Calculated properties

## WTiO4(110) (No. 26), film thickness 7.2 Å
BLYP results
remark: doubtful: it includes the strain energy of another functional's geometry
E_surf: 0.52 J m-2

## MoCo2Ni (No. 139), neutral missing Mo atom, 32-atom cell, μ_i = μ_i(pure element)
SevenNet-0 (machine-learned potential) results
remark: doubtful: the cells may differ in a second way, such as a distortion that only some of them made, so their differences needn't come from the stated change
energy of formation: 2.25 eV

## Ca2Mg3Zn (No. 194), neutral missing Mg atom, 36-atom cell, μ_i = μ_i(pure element)
PET-MAD-S 1.6 (machine-learned potential) results
energy of formation: 1.03 eV

## Cu3AsS3Se (No. 8), substitutional Cd impurity at the Cu site (site 1 of 2), substituted fraction x = 1/12
r2SCAN results
electronic DOS in a window of about ±0.4 eV centered on the Fermi energy: 0.253 states/eV per atom

## KLiS, (100) surface slab, ≈13-Å-thick layer
HSE06 results
VBM depth below vacuum: 4.66 eV

## CoSeBr (No. 12), two-dimensional (2D) nanosheet, 1L
r2SCAN+rVV10 results
cleavage energy E_cl: 0.28 J m-2

## BaPt3Ni2 (No. 191), neutral Pt on the Ni site, 36-atom cell, μ_i = μ_i(pure element)
PET-OMat-S (machine-learned potential) results
energy of formation: -0.14 eV

## FeCo3Si2 (C2/m)
PBEsol results
V/N: 10.5 Å^3/atom

## MgHgS2 (Pmc21), (010) surface, 14.0 Å film
PBEsol+D3 results
computed minimum direct band gap: 1.417 eV

## Zr4PtAg (No. 123), substitutional Ni impurity at the Pt site, substituted fraction x = 1/4
PBEsol results
electronic DOS in a window of about ±0.4 eV centered on the Fermi energy: 0.660 states/eV per atom

## B2 PdAl (No. 221), substitutional Pt impurity at the Al site, doped with 12.5% platinum
r2SCAN results
electronic DOS in a window of about ±0.4 eV centered on the Fermi energy: 0.348 states/eV per atom

## HfZrTa2Te8 (No. 164), neutral missing Ta atom, 36-atom simulation cell
TM results
electronic DOS in a window of about ±0.4 eV centered on the Fermi energy: 0.476 states/eV per atom

## BaMg2FeH8 (P-3m1), neutral O interstitial, 36-atom cell, from the pure elements
r2SCAN results
energy of formation: -3.62 eV

## MgMnF4 (C2/c), (001) surface, 3.6 Å film
HSE06 results
computed band-gap energy: 5.56 eV

## GdCo2B2(101) (No. 139), film thickness 9.9 Å
PBEsol results
E_vac − E_F: 4.85 eV

## GdNbO4 (P2/c), (001) surface, 10.6 Å film
r2SCAN results
E_surf: 1.03 J m-2

## Nb2Mn3Ge (No. 166), substitutional Ta impurity at the Nb site, doped with 25% tantalum
PBEsol+DMFT results
largest lasting magnetic moment of any d shell in the paramagnetic regime: 1.077 Bohr magnetons
highest instantaneous on-site magnetic moment of the d electrons: 2.237 Bohr magnetons

## lithium monoarsenide(010) (No. 14), film thickness 10.5 Å
PBEsol results
mean nearest-neighbor separation: 2.535 Å
separation of the film's two opposite outermost atomic planes: 9.341 Å
minimum distance between any two atoms: 2.358 Å

## Zr4InC2S (No. 187), neutral missing Zr atom (site 1 of 2), 32-atom cell, μ_i = μ_i(pure element)
r2SCAN results
energy of formation: 4.67 eV

## AuCu3 (No. 139)
PBEsol results
E_form: -0.04 eV atom⁻¹
experiment: AuCu3 (Pm-3m): formation enthalpy -28.45 kJ/mol (quoted from Orr)

## La4YSn3(101) (No. 140), film thickness 5.6 Å
r2SCAN results
electronic DOS in a window of about ±0.2 eV centered on the Fermi energy: 0.941 states/eV per atom

## magnesium boron nitride (No. 123), neutral B interstitial, 56-atom cell, μ_i = μ_i(pure element)
PBEsol results
energy of formation: 1.53 eV

## Th5Pb3 (No. 193), substitutional Zr impurity at the Th site (8-fold site), substituted fraction x = 1/20
BEEF-vdW results
energy of substitution: 0.14 eV

## Cd4ZnSSe4 (No. 44)
Stillinger-Weber (force field) results
V/N: 26.1 Å^3/atom